DFT results

| crystal | symmetry | method | result | observed |
|---|---|---|---|---|
| tetragonal TlInTe2 | I4/mcm | HSE06@PBE | computed energy band gap 1.03 eV | band gap 0.86 eV (indirect) |
| cubic CoP3 | Im-3 | PET-MAD-S 1.6 (machine-learned potential) | average volume per atom 14.4 A^3/atom | volume 14.33 Å³/atom (diffraction) |